When SrZn₂O₃ (Immm) ((001) plane strained biaxially by -4.5%, remaining dimensions unchanged) is calculated with MACE-MPA-0 (machine-learned potential), the E_strain is 46.63 meV per atom and the direction-averaged in-plane stress σ_ip (positive for tension) is -14.31 GPa. Experiment gives unstrained AuSn4 (Aea2) a volume of 24.84 Å³/atom (diffraction). We ran PBEsol on eta-AuSn₄ (Ccce) (+0.8% strain applied along the [001] axis) and found that its volume is 25.0 Å^3/atom. We ran r2SCAN+rVV10 on post-perovskite calcium metastannate (remark: doubtful: it includes the strain energy of another functional's geometry) and found that its total-energy difference E − E_R3̄ is 4.84 meV per atom. When WPtCu (P4/nmm) (+2% biaxial strain in the (110) plane, other dimensions held) is calculated with r2SCAN (remark: without LO-TO splitting), the ω_max(Γ) is 206 cm⁻¹. We ran PBEsol on MgAg₂SiSe₄ (I4̄) and found that its electron effective mass is 0.13 mₑ. When ordered Cd₂PdGa₀.₅Al₀.₅ (P6̄m2) is calculated with PBEsol (remark: without LO-TO splitting), the ω_max(Γ) is 288 cm⁻¹. Experimentally, BiVO4 (phase not stated) has a refractive index of 2.45 (at 670 nm, mean index). We ran PBEsol on BiVO4 (C2) and found that its relative permittivity ε_r (electronic contribution, averaged over directions) is 5.061 and its isotropically averaged refractive index n(λ → ∞) is 2.250. We ran r2SCAN on Y₂Rh₂In (Immm) and found that its volume is 21.3 Å^3/atom. We ran HSE06 on Sn2Ge4SiC (Fmm2) (+2.4% uniaxial strain along [001], other dimensions held) and found that its lowest zone-centre optic mode frequency (negative when imaginary) is 84.96 cm⁻¹. We ran r2SCAN+SOC on Al₂B₂N₂SbAs (Cm) and found that its D(E) averaged from about 0.2 eV below to about 0.2 eV above E_F is 0.028 states/eV per atom. We ran r2SCAN on KNaTl2I4 (P2/m) (-1.5% uniaxial strain along [100]) and found that its lowest zone-centre optic mode frequency (negative when imaginary) is 21.69 cm⁻¹, its relative permittivity ε_r (electronic contribution, averaged over directions) is 3.879 and its isotropically averaged refractive index n(λ → ∞) is 1.970. In the lab, unstrained CeO2 (fluorite, Fm-3m) shows a highest zone-centre phonon of 465 cm⁻¹. We ran r2SCAN on ceria (ceric oxide) (Fm3̄m) (-1.5% (110) biaxial strain) (remark: without LO-TO splitting) and found that its ω_max(Γ) is 462 cm⁻¹. When ordered VS₁.₅Te₀.₅ (P3m1) (at the lattice parameters of Ge₂S₃Te) is calculated with rSCAN, the D(E) averaged from about 0.2 eV below to about 0.2 eV above E_F is 0.563 states/eV per atom, the near-E_F spin polarization is 85.42 % and the largest atomic spin magnetic moment is 1.462 μ_B. We ran PET-MAD-S 1.6 (machine-learned potential) on YMoC2 (P63/mmc) (remark: without LO-TO splitting) and found that its ω_max(Γ) is 604 cm⁻¹. When VCr3Ru4 (Im-3m) is calculated with WC (remark: doubtful: it includes the strain energy of another functional's geometry), the mixing energy relative to VRu and CrRu in the Pm3̄m structure is -15.14 meV per atom. When Ca₂MgH₆ (P3̄m1) is calculated with OFR2, the formation energy is -0.47 eV per atom. When ordered HgSe₀.₇₅Te₀.₂₅ (Cm) (at the lattice parameters of Cd₄Se₃Te) is calculated with PBEsol (remark: without LO-TO splitting), the ω_max(Γ) is 175 cm⁻¹. We ran PBEsol on PdAg₂I₆ (P3̄1m) and found that its formation energy is -0.32 eV per atom. When SrGaAlTe₄ (P4/nbm) is calculated with PET-OMat-S (machine-learned potential), the single-crystal elastic constant C44 is 13.89 GPa, the Hill-averaged Poisson ratio is 0.251, the longitudinal sound velocity v_l (polycrystalline) is 2.844 km s⁻¹, the v_t (polycrystal) is 1.641 km s⁻¹ and the Debye temperature (elastic) is 167.1 K. We ran PBEsol on ScAl3N4 (Amm2) (at 5 GPa) (remark: without LO-TO splitting) and found that its ω_max(Γ) is 739 cm⁻¹. We ran r2SCAN on half-Heusler TiPtGe (F4̄3m) (+0.75% strain applied along the [110] axis) and found that its static ε_r is 22.6. We ran PBEsol on MgGa₂Se₂Te₂ (C2) (+2% (100) biaxial strain) and found that its volume is 28.7 Å^3/atom. We ran vdW-DF3-opt2 on Pt3Cd2 (C2/m) and found that its D(E) averaged from about 0.4 eV below to about 0.4 eV above E_F is 0.568 states/eV per atom. We ran PBEsol on ordered InP₀.₈As₀.₂ (Imm2) and found that its volume is 25.9 Å^3/atom.